According to PBE+SOC, Cu₂HfZr [No. 51] (at p = 4 GPa) (remark: doubtful: the k-mesh, or the interpolation on it, may be too coarse) has a density of states at the Fermi level of 0.905 states/eV per atom.

According to DFT-PBE, NbTa₂C₃ [No. 164] (remark: doubtful) has a density of states at the Fermi level of 0.298 states/eV per atom.

At the RPBE level, Ni₂CoSi₆ [No. 71] (ε_biax = +1.5% in the (001) plane, all other strains zero) shows a density of states at the Fermi level of 0.157 states/eV per atom.

At the DFT-PBEsol level, In₂Pd₃LiMg₂ [No. 115] shows a density of states at the Fermi level of 0.337 states/eV per atom.

According to DFT (LDA), AlGaNP [No. 25] (under uniaxial strain of -1% in the [100] direction) has a density of states at the Fermi level of 0.051 states/eV per atom.

At the LAK level, cubic ZrN shows a density of states at the Fermi level of 0.336 states/eV per atom, a mean Fermi velocity of 10.26 10⁵ m/s, a shear modulus (Hill average) of 152.0 GPa, a Young's modulus (Hill average) of 378.8 GPa, an elastic constant C11 of 522.3 GPa and an elastic constant C12 of 112.0 GPa. As measured, it has a shear modulus of 157 GPa (cubic rocksalt), a Young's modulus of 340 GPa (sound velocity), a C11 of 471 GPa (295 K, neutron scattering) and a C12 of 88 GPa (rock salt).

At the DFT-PBEsol level, SrZrSi2 [Amm2] shows a density of states at the Fermi level of 0.517 states/eV per atom, a mean Fermi velocity of 3.983 10⁵ m/s, a shear modulus (Hill average) of 42.98 GPa, a Young's modulus (Hill average) of 104.3 GPa, a Poisson's ratio (Hill average) of 0.214 and a longitudinal speed of sound in a polycrystal of 5.146 km/s.

At the rVV10 level, 1T-CrTe2 [P-3m1] shows a density of states at the Fermi level of 0.529 states/eV per atom, a mean Fermi velocity of 5.113 10⁵ m/s, a spin polarisation near the Fermi level of 42.96 % and a largest spin moment on one atom of 2.669 μB.